Computed values

* VTl3O4 (Imm2): DFT-r2SCAN net magnetization 0.00 Bohr magnetons per atom
* Ta2KRb3Cs2O8 (P1): PBE0 net magnetization 0.00 Bohr magnetons per atom
* Ga2AgSbS2 (Cmc21): DFT-r2SCAN net magnetization 0.00 Bohr magnetons per atom
* BeLi2F4 (Cmcm): DFT-r2SCAN net magnetization 0.00 Bohr magnetons per atom
* ordered Ge0.5Si0.5 (P-3m1): DFT-HSE06 net magnetization 0.00 Bohr magnetons per atom
* V3B4 (P-4m2): DFT-r2SCAN net magnetization 0.00 Bohr magnetons per atom
* BNSe (P21): r2SCAN+rVV10 net magnetization 0.00 Bohr magnetons per atom
* TiWN3 (Imm2): DFT-r2SCAN net magnetization 0.00 Bohr magnetons per atom
* Al2IrRu2CoTi2 (R3m): DFT-r2SCAN net magnetization 0.00 Bohr magnetons per atom
* CoMnB2 (Pmc21): DFT-r2SCAN net magnetization 0.58 Bohr magnetons per atom; vs experiment: Co0.5Mn0.5B (alloy, Pnma): saturation moment per atom = 0.4245 μB (VSM)
* alpha-AlH3: DFT-r2SCAN net magnetization 0.00 Bohr magnetons per atom
* Rb3Ba2W2O12As (P21/m): r2SCAN0 net magnetization 0.00 Bohr magnetons per atom
* Tl3TaS2 (R3m): rev-vdW-DF2 net magnetization 0.00 Bohr magnetons per atom
* FeScAlP3O12 (R3c): r2SCAN+U net magnetization 0.00 Bohr magnetons per atom
* Ti4La2PbO12 (I4/mmm): DFT-HSE06 net magnetization 0.00 Bohr magnetons per atom
* SnBe2SiP4 (P-4m2): DFT-r2SCAN net magnetization 0.00 Bohr magnetons per atom
* NbTa3Li4O12 (R3): DFT-r2SCAN net magnetization 0.00 Bohr magnetons per atom
* MoScN2 (P63/mmc): DFT-r2SCAN net magnetization 0.00 Bohr magnetons per atom
* AcCrS3 (Pnma): DFT-HSE06 net magnetization 0.00 Bohr magnetons per atom
* In3CsTe4 (C2/c): r2SCAN+rVV10 net magnetization 0.00 Bohr magnetons per atom
* Sn2Na2CsCl7 (Fmm2): DFT-r2SCAN net magnetization 0.00 Bohr magnetons per atom
* Re3Mo3NaTe6Se2 (R3): r2SCAN+rVV10 net magnetization 0.00 Bohr magnetons per atom
* RhSnSbO6 (P42nm): DFT-r2SCAN net magnetization 0.00 Bohr magnetons per atom
* Cd2BaSb2 (Pnma): DFT-r2SCAN net magnetization 0.00 Bohr magnetons per atom